Computed values

DFT (r2SCAN) predicts that Zn2Ge2P3Sb (C2) (uniaxial strain ε = -1.2% along [010]) (remark: without LO-TO splitting) has a maximum zone-center phonon frequency (no LO-TO splitting) of 372 cm-1.
rVV10 gives Sn2WMoTe8 (P3m1) (remark: without LO-TO splitting) a maximum zone-center phonon frequency (no LO-TO splitting) of 259 cm-1.
MACE-MPA-0 (machine-learned potential) predicts that Ti2NiAu (P4mm) (+2.4% biaxial strain in the (100) plane, other dimensions held) (remark: without LO-TO splitting) has a maximum zone-center phonon frequency (no LO-TO splitting) of 262 cm-1.
When unstrained AlB2 (hexagonal AlB2-type, P6/mmm) is measured, the highest zone-centre phonon is 980 cm⁻¹ (Raman scattering). HISS predicts that aluminium diboride (P6/mmm) (uniaxial strain ε = -0.5% along [0001]) (remark: without LO-TO splitting) has a maximum zone-center phonon frequency (no LO-TO splitting) of 1042 cm-1.
hybrid DFT (HSE06) predicts that L12 NbRu3 (remark: without LO-TO splitting) has a maximum zone-center phonon frequency (no LO-TO splitting) of 203 cm-1.
DFT (r2SCAN) predicts that GaAl2As3 (P6_3mc) (remark: without LO-TO splitting) has a maximum zone-center phonon frequency (no LO-TO splitting) of 390 cm-1.
DFT (r2SCAN) predicts that MoCr7 (I4/mmm) (+2% biaxial strain in the (001) plane, other dimensions held) (remark: without LO-TO splitting) has a maximum zone-center phonon frequency (no LO-TO splitting) of 330 cm-1.
WC predicts that CsGeSb (P3m1) (remark: without LO-TO splitting) has a maximum zone-center phonon frequency (no LO-TO splitting) of 202 cm-1.